Computed values

At the r2SCAN level, LiZnAs in P63mc shows a shear modulus of elasticity of 44 GPa and a Young's modulus E of 107 GPa.

According to r2SCAN, KTaS3 in Pnma has a computed band-gap energy of 1.10 eV.

At the r2SCAN+U level, FeAl3O6 in Cm shows a magnetic moment per atom of 0.00 μB/atom.

At the r2SCAN level, La4Mn3O12 in P-1 shows a density ρ of 6.71 g/cc and a cohesive energy of 6.09 eV per atom.

At the r2SCAN+U level, NaMnIO6 in P312 (remark: the magnetic order is undecided) shows a maximum magnetic moment on an individual atom of 2.62 Bohr magnetons, a net magnetization of 0.31 T and a lowest energy among non-FM spin configurations, referenced to FM of 0.0 meV per magnetic atom.

According to r2SCAN, RbLiFe2O4 in P-62c has a computed minimum direct energy gap of 2.79 eV.

According to HSE06, LiAg2SbS3 in Cc has a computed band-gap energy of 2.28 eV.

At the r2SCAN level, YPtAs in P6_3/mmc shows a magnetic moment per atom of 0.00 μB/atom.

At the PBE level, CrTiCl8 in F-43m shows a density ρ of 1.44 g/cc, a formation energy ΔEcp relative to the most competing phases of 1 meV atom⁻¹ and a cohesive energy of 3.40 eV per atom.

According to r2SCAN, Ba2Pb(AsO4)2 in R-3m has a formation energy from the elements of -2.16 eV per atom.

At the r2SCAN level, BeAlB in P-3m1 shows a formation energy from the elements of -0.06 eV per atom.

At the r2SCAN+rVV10 level, Fe4O6·3H2O in P1 shows a maximum magnetic moment on an individual atom of 3.80 Bohr magnetons, a net magnetization of 0.00 T and a lowest energy among non-FM spin configurations, referenced to FM of -382 meV per magnetic atom.

At the PBE level, GdY2ScO6 in P-1 shows a density ρ of 5.45 g/cc, a formation energy ΔEcp relative to the most competing phases of 1 meV atom⁻¹ and a cohesive energy of 7.04 eV per atom.

According to r2SCAN, Os2BeB2 in Immm has a V/N of 9.4 Å³/atom.

According to r2SCAN+rVV10, CrCl3 in P6_3/mcm has a computed minimum direct energy gap of 2.80 eV. In the lab, CrCl3 (monoclinic layered, C2/m) shows an optical gap of 3.1 eV (optical transmission).

According to r2SCAN+U, AgNiF3 in R-3c has a density ρ of 6.10 g/cc.

At the r2SCAN level, UOF4 in R3m shows a formation energy from the elements of -3.46 eV per atom. In experiments on UOF4 (phase not stated), the formation enthalpy is -1924.6 kJ/mol (298.15 K).

At the r2SCAN+D4 level, TeO2 in Pnna shows a V/N of 14.5 Å³/atom. In experiments on TeO2 (P41212), the volume is 14.66 Å³/atom (diffraction).

According to r2SCAN, Mn2OsIr3Ga2 in P-4m2 has a V/N of 13.7 Å³/atom.

At the r2SCAN level, W2CoNiSi2 in Cmcm shows a magnetic moment per atom of 0.00 μB/atom.

At the r2SCAN level, Pd2F5 in C2 shows a maximum magnetic moment on an individual atom of 1.22 Bohr magnetons and a net magnetization of 0.00 T.

According to r2SCAN, Ba3TiTc2O9 in P4/mmm has a V/N of 13.0 Å³/atom.

According to r2SCAN+D4, Pt2AlIBr6 in P-1 has a V/N of 33.1 Å³/atom.

According to r2SCAN+D4, La2Pt2CdH5 in P4/mbm has a magnetic moment per atom of 0.00 μB/atom.

According to r2SCAN, CuVO2 in C2/m has a formation energy from the elements of -1.86 eV per atom.

According to HSE06+D3, TlLuO2 in P-3m1 has a computed band-gap energy of 2.60 eV.

According to PBE, Sc3Ti2GeSi4 in Cmcm has a magnetic moment per atom of 0.00 μB/atom.

According to r2SCAN+rVV10, Mn4CuBi4 in P-3m1 has a density ρ of 9.21 g/cc, a cohesive energy of 3.09 eV per atom and an electronic density of states at the Fermi level N(EF) of 0.363 per eV per atom.

At the r2SCAN level, Ti9Mo3Si4B2 in P-62m shows a shear modulus of elasticity of 95 GPa and a Young's modulus E of 242 GPa.

According to PBE, Si in I-42d (spin-unpolarized) has a formation energy from the elements of 0.21 eV per atom.

According to HSE06, Ca2NI in P63/mmc has a formation energy from the elements of -1.22 eV per atom.

At the r2SCAN+rVV10 level, o-SiP2 in Pnma shows a formation energy from the elements of -0.15 eV per atom.